Simulation summary

Task: estimate the PBE result for FeLa2BiO6 [R-3, rhombohedral] (remark: doubtful: it includes the strain energy of another functional's geometry).
Answer: formation energy -2.23 eV per atom

Q: What does WC give for ScInAlN3 [C2/m, monoclinic]?
A: The mean electron effective mass is 0.72 electron masses.

Q: What does LDA give for Cd3Br4Cl2 [P-1]?
A: The mean electron effective mass is 0.26 electron masses.

Task: estimate the SevenNet-0 (machine-learned potential) result for ordered Hf0.6Zr0.4N [R-3m, rhombohedral].
Answer: shear modulus (Hill average) 95.32 GPa, Young's modulus (Hill average) 256.0 GPa, elastic constant C11 393.2 GPa, elastic constant C12 200.6 GPa, elastic constant C13 223.2 GPa and elastic constant C33 362.7 GPa

Q: What does r2SCAN give for ordered SrHf0.5Ti0.5O3 [Amm2, orthorhombic] (remark: doubtful)?
A: The hole mass (harmonic mean over directions) is 1.361 m_e.

Task: estimate the PET-OMat-S (machine-learned potential) result for Cd6S3Se2Te [Cm, monoclinic].
Answer: formation energy -0.59 eV per atom

Task: estimate the PBEsol result for Hf2VTiO8 [C222, orthorhombic].
Answer: density 6.491 g/cm³, mean distance to the nearest neighbour 1.954 Å, lattice constant a 5.462 Å, lattice constant b 10.00 Å, lattice constant c 5.465 Å and mean distance from the V site to its 6 nearest neighbours 1.939 Å

Q: What does PBE give for nickel monosilicide [P63/mmc, hexagonal] (remark: doubtful: it includes the strain energy of another functional's geometry)?
A: The formation energy is -0.01 eV per atom.
Measurements on NiSi (Pnma) find a formation enthalpy of -85.3 kJ/mol (298 K).

Task: estimate the PET-OMAD-S (machine-learned potential) result for ordered GaP0.8As0.2 [I-4m2, tetragonal] (remark: without LO-TO splitting).
Answer: highest zone-center phonon frequency 369 cm⁻¹

Q: What does PBE give for Mn3Co3Pt2 [P4mm, tetragonal] (-1.2% uniaxial strain along [110]) (remark: not the ground state)?
A: The mean transverse strain is 0.340 %.

Q: What does PBE0 give for Hf2ZrGeO8 [C222, orthorhombic]?
A: The calculated smallest direct gap is 6.250 eV.

Q: What does PBE give for ScCu2InO4 [P2/m, monoclinic] (-0.5% biaxial strain in the (001) plane)?
A: The mean electron effective mass is 0.64 electron masses.

Task: estimate the PBEsol result for ordered Ge0.1Si0.9 [R3m, rhombohedral].
Answer: hole mass (harmonic mean over directions) 0.206 m_e

Task: estimate the rev-vdW-DF2 result for omega-phase titanium (at 4 GPa) (remark: doubtful: the average over energy may be far from the value at the Fermi level itself, and can even change the other way).
Answer: density of states within about 0.2 eV of the Fermi level 0.973 states/eV per atom

Task: estimate the PBEsol result for TaW6Mo [P2/m] (-1% biaxial strain in the (001) plane).
Answer: volume 15.7 Å³ per atom

Task: estimate the PBEsol result for La2Mn3Ir3Ge4 [P2/m, monoclinic].
Answer: lattice constant a 5.464 Å, lattice constant b 7.674 Å, lattice constant c 5.492 Å, density 10.78 g/cm³, mean distance to the nearest neighbour 2.590 Å and β of the conventional cell 118.8 °

Q: What does LDA give for ordered Nb4NiSn0.5Si0.5 [P422, tetragonal] (+2.25% biaxial strain in the (110) plane)?
A: The density of states within about 0.4 eV of the Fermi level is 0.946 states/eV per atom.

Q: What does PBEsol give for potassium cobalt trifluoride [P4/mmm, tetragonal] (+0.8% uniaxial strain along [110])?
A: The largest spin moment on one atom is 2.519 μB, the energy relative to the unstrained cell is 0.175 meV/atom and the uniaxial stress, positive in tension is 0.703 GPa.
In the lab, unstrained KCoF3 (P4/mmm) shows an ordered moment of 3.33 μB (powder, for Co, neutron diffraction).

Task: estimate the PBE result for β-strontium disilicide [I41/amd, tetragonal] (-2.4% uniaxial strain along [001]).
Answer: density of states within about 0.2 eV of the Fermi level 0.310 states/eV per atom, energy relative to the unstrained cell 5.745 meV/atom and uniaxial stress, positive in tension -3.430 GPa

Q: What does r2SCAN give for Ca2TiVO6 [P4/mmm, tetragonal] (at 3 GPa) (remark: doubtful)?
A: The net magnetic moment is 0.10 μB per atom.

Task: estimate the MACE-MPA-0 (machine-learned potential) result for PtCo3GeSi3 [Pm].
Answer: bulk modulus 178 GPa

Q: What does LDA give for a freestanding sheet of FeGaO2Br2 (remark: doubtful)?
A: The ionization potential is 6.55 eV.

Task: estimate the MACE-MPA-0 (machine-learned potential) result for CrNbN2 [P4/mmm].
Answer: shear modulus (Hill average) 56.04 GPa, Young's modulus (Hill average) 155.3 GPa, elastic constant C11 306.5 GPa, elastic constant C12 263.3 GPa, elastic constant C13 113.5 GPa and elastic constant C33 452.8 GPa

Q: What does PBEsol give for ordered YSc2.5Ga0.5N4 [P4/mmm, tetragonal]?
A: The formation energy is -1.68 eV per atom.